{"formula": "Ag2GeTe3", "sg": "No. 36", "xc": "r2SCAN+rVV10", "highest phonon frequency [cm-1]": 244, "highest longitudinal phonon frequency at gamma [cm-1]": 240, "mean phonon frequency [cm-1]": 108, "Debye temperature of the mean phonon frequency [K]": 207, "widest phonon gap [cm-1]": 37, "zero point energy [meV/atom]": 20.1}
{"formula": "BaNb7O9", "sg": "P4/mmm", "xc": "r2SCAN", "remark": "may be too low, without LO-TO splitting", "highest phonon frequency [cm-1]": 633}
{"formula": "BaZnMnTe3", "sg": "Cmcm", "xc": "r2SCAN+rVV10", "highest phonon frequency [cm-1]": 199, "highest longitudinal phonon frequency at gamma [cm-1]": 198, "mean phonon frequency [cm-1]": 99, "Debye temperature of the mean phonon frequency [K]": 190, "widest phonon gap [cm-1]": 8, "zero point energy [meV/atom]": 18.4}
{"formula": "LiFeAs2O7", "sg": "No. 5", "xc": "r2SCAN+U", "highest phonon frequency [cm-1]": 986, "highest longitudinal phonon frequency at gamma [cm-1]": 986, "mean phonon frequency [cm-1]": 403, "Debye temperature of the mean phonon frequency [K]": 773, "widest phonon gap [cm-1]": 191, "zero point energy [meV/atom]": 74.9}
{"formula": "La6Mg23P", "sg": "Fm-3m", "xc": "r2SCAN", "highest phonon frequency [cm-1]": 296, "mean phonon frequency [cm-1]": 167, "Debye temperature of the mean phonon frequency [K]": 320, "widest phonon gap [cm-1]": 7, "zero point energy [meV/atom]": 31.0, "isochoric specific heat at 298 K [J/(g K)]": 0.495}
{"formula": "NaTl2CrF6", "sg": "Fm-3m", "xc": "r2SCAN+U", "highest phonon frequency [cm-1]": 557, "highest longitudinal phonon frequency at gamma [cm-1]": 556, "mean phonon frequency [cm-1]": 219, "Debye temperature of the mean phonon frequency [K]": 421, "widest phonon gap [cm-1]": 111, "zero point energy [meV/atom]": 40.8}
{"formula": "CuZnCr4S8", "sg": "F-43m", "xc": "r2SCAN", "highest phonon frequency [cm-1]": 388, "mean phonon frequency [cm-1]": 239, "Debye temperature of the mean phonon frequency [K]": 458, "widest phonon gap [cm-1]": 17, "zero point energy [meV/atom]": 44.4, "isochoric specific heat at 298 K [J/(g K)]": 0.521}
{"formula": "BiTeO4", "sg": "No. 5", "xc": "r2SCAN", "highest phonon frequency [cm-1]": 741, "highest longitudinal phonon frequency at gamma [cm-1]": 741, "mean phonon frequency [cm-1]": 326, "Debye temperature of the mean phonon frequency [K]": 626, "widest phonon gap [cm-1]": 15, "zero point energy [meV/atom]": 60.7}
{"formula": "K2Cu3US5", "sg": "Cmcm", "xc": "r2SCAN", "highest phonon frequency [cm-1]": 301, "mean phonon frequency [cm-1]": 166, "Debye temperature of the mean phonon frequency [K]": 319, "widest phonon gap [cm-1]": 69, "zero point energy [meV/atom]": 30.9, "isochoric specific heat at 298 K [J/(g K)]": 0.386}
{"formula": "SrHo2S4", "sg": "No. 62", "xc": "r2SCAN", "highest phonon frequency [cm-1]": 353, "highest longitudinal phonon frequency at gamma [cm-1]": 353, "mean phonon frequency [cm-1]": 176, "Debye temperature of the mean phonon frequency [K]": 338, "widest phonon gap [cm-1]": 18, "zero point energy [meV/atom]": 32.8}
{"formula": "Ba7Fe(BO3)6", "sg": "R-3", "xc": "r2SCAN+U", "remark": "may be too low, without LO-TO splitting", "highest phonon frequency [cm-1]": 1260}
{"formula": "Cu2HgGeSe2S2", "sg": "No. 5", "xc": "r2SCAN", "remark": "may be too low, without LO-TO splitting", "highest phonon frequency [cm-1]": 361}
{"formula": "MnOF", "sg": "No. 74", "xc": "r2SCAN+U", "highest phonon frequency [cm-1]": 789, "highest longitudinal phonon frequency at gamma [cm-1]": 789, "mean phonon frequency [cm-1]": 339, "Debye temperature of the mean phonon frequency [K]": 651, "widest phonon gap [cm-1]": 21, "zero point energy [meV/atom]": 63.1}
{"formula": "barite-type barium selenate", "xc": "r2SCAN", "highest phonon frequency [cm-1]": 948, "highest longitudinal phonon frequency at gamma [cm-1]": 948}
{"formula": "BaSiS3", "sg": "C2/c", "xc": "r2SCAN+rVV10", "highest phonon frequency [cm-1]": 642, "mean phonon frequency [cm-1]": 232, "Debye temperature of the mean phonon frequency [K]": 446, "widest phonon gap [cm-1]": 99, "zero point energy [meV/atom]": 43.2, "isochoric specific heat at 298 K [J/(g K)]": 0.415}
{"formula": "strontium copper tungstate", "sg": "No. 87", "xc": "r2SCAN", "highest phonon frequency [cm-1]": 842, "mean phonon frequency [cm-1]": 312, "Debye temperature of the mean phonon frequency [K]": 599, "widest phonon gap [cm-1]": 67, "zero point energy [meV/atom]": 58.1, "isochoric specific heat at 298 K [J/(g K)]": 0.387, "expt.": "Debye temperature = 361 K (polycrystal, calorimetric, T^3 term of the heat capacity below 10 K)"}
{"formula": "BaCl2·2H2O", "sg": "P21/c", "xc": "r2SCAN", "highest phonon frequency [cm-1]": 3654, "highest longitudinal phonon frequency at gamma [cm-1]": 3654, "mean phonon frequency [cm-1]": 856, "Debye temperature of the mean phonon frequency [K]": 1641, "widest phonon gap [cm-1]": 1747, "zero point energy [meV/atom]": 159.1}
{"formula": "ZrTaC2", "sg": "R-3m", "xc": "r2SCAN", "highest phonon frequency [cm-1]": 697, "mean phonon frequency [cm-1]": 375, "Debye temperature of the mean phonon frequency [K]": 719, "widest phonon gap [cm-1]": 205, "zero point energy [meV/atom]": 69.7, "isochoric specific heat at 298 K [J/(g K)]": 0.250}
{"formula": "Ba6Te5Se", "sg": "C2/m", "xc": "r2SCAN+rVV10", "highest phonon frequency [cm-1]": 147, "highest longitudinal phonon frequency at gamma [cm-1]": 147, "mean phonon frequency [cm-1]": 84, "Debye temperature of the mean phonon frequency [K]": 161, "widest phonon gap [cm-1]": 0, "zero point energy [meV/atom]": 15.6}
{"formula": "Mg2MnHfO6", "sg": "R3", "xc": "r2SCAN+U", "highest phonon frequency [cm-1]": 774, "highest longitudinal phonon frequency at gamma [cm-1]": 759, "mean phonon frequency [cm-1]": 390, "Debye temperature of the mean phonon frequency [K]": 749, "widest phonon gap [cm-1]": 86, "zero point energy [meV/atom]": 72.6}
{"formula": "KAg2FeV2O8", "sg": "P-3", "xc": "r2SCAN+U", "highest phonon frequency [cm-1]": 973, "highest longitudinal phonon frequency at gamma [cm-1]": 965, "mean phonon frequency [cm-1]": 326, "Debye temperature of the mean phonon frequency [K]": 626, "widest phonon gap [cm-1]": 268, "zero point energy [meV/atom]": 60.6}
{"formula": "LiBeSb", "sg": "P63mc", "xc": "r2SCAN", "highest phonon frequency [cm-1]": 503, "highest longitudinal phonon frequency at gamma [cm-1]": 461, "mean phonon frequency [cm-1]": 266, "Debye temperature of the mean phonon frequency [K]": 510, "widest phonon gap [cm-1]": 56, "zero point energy [meV/atom]": 49.4}
{"formula": "SrAl2Te4", "sg": "No. 97", "xc": "r2SCAN+rVV10", "highest phonon frequency [cm-1]": 371, "mean phonon frequency [cm-1]": 148, "Debye temperature of the mean phonon frequency [K]": 283, "widest phonon gap [cm-1]": 112, "zero point energy [meV/atom]": 27.5, "isochoric specific heat at 298 K [J/(g K)]": 0.252}
{"formula": "palladium dioxide", "sg": "No. 186", "xc": "r2SCAN+rVV10", "highest phonon frequency [cm-1]": 639, "highest longitudinal phonon frequency at gamma [cm-1]": 639, "mean phonon frequency [cm-1]": 424, "Debye temperature of the mean phonon frequency [K]": 814, "widest phonon gap [cm-1]": 73, "zero point energy [meV/atom]": 78.9}
{"formula": "SrMgSi", "sg": "No. 62", "xc": "r2SCAN", "remark": "may be too low, without LO-TO splitting", "highest phonon frequency [cm-1]": 301}
{"formula": "LaO2", "sg": "No. 2", "xc": "r2SCAN", "highest phonon frequency [cm-1]": 1170, "mean phonon frequency [cm-1]": 277, "Debye temperature of the mean phonon frequency [K]": 532, "widest phonon gap [cm-1]": 630, "zero point energy [meV/atom]": 51.5, "isochoric specific heat at 298 K [J/(g K)]": 0.370}
{"formula": "indium oxybromide", "sg": "No. 59", "xc": "r2SCAN+rVV10", "highest phonon frequency [cm-1]": 631, "mean phonon frequency [cm-1]": 233, "Debye temperature of the mean phonon frequency [K]": 446, "widest phonon gap [cm-1]": 35, "zero point energy [meV/atom]": 43.3, "isochoric specific heat at 298 K [J/(g K)]": 0.310}
{"formula": "MgHg2", "sg": "No. 139", "xc": "r2SCAN", "highest phonon frequency [cm-1]": 221, "mean phonon frequency [cm-1]": 90, "Debye temperature of the mean phonon frequency [K]": 173, "widest phonon gap [cm-1]": 52, "zero point energy [meV/atom]": 16.7, "isochoric specific heat at 298 K [J/(g K)]": 0.172}
{"formula": "orthorhombic chromium vanadate", "xc": "r2SCAN+U", "highest phonon frequency [cm-1]": 1002, "highest longitudinal phonon frequency at gamma [cm-1]": 998, "mean phonon frequency [cm-1]": 432, "Debye temperature of the mean phonon frequency [K]": 828, "widest phonon gap [cm-1]": 111, "zero point energy [meV/atom]": 80.3}
{"formula": "CeRu4As12", "sg": "Im-3", "xc": "r2SCAN", "remark": "may be too low, without LO-TO splitting", "highest phonon frequency [cm-1]": 293}
{"formula": "monoclinic lutetium oxide", "sg": "No. 12", "xc": "r2SCAN", "highest phonon frequency [cm-1]": 650, "highest longitudinal phonon frequency at gamma [cm-1]": 643, "mean phonon frequency [cm-1]": 308, "Debye temperature of the mean phonon frequency [K]": 590, "widest phonon gap [cm-1]": 0, "zero point energy [meV/atom]": 57.2, "expt.": "Lu2O3 (Mn2O3 type, Ia-3): Debye temperature = 376.1 K (polycrystal, 293 K, from elastic constants, 96% dense)"}
{"formula": "CsMgPO4", "sg": "P21/c", "xc": "r2SCAN", "highest phonon frequency [cm-1]": 1175, "highest longitudinal phonon frequency at gamma [cm-1]": 1175, "mean phonon frequency [cm-1]": 431, "Debye temperature of the mean phonon frequency [K]": 827, "widest phonon gap [cm-1]": 337, "zero point energy [meV/atom]": 80.1}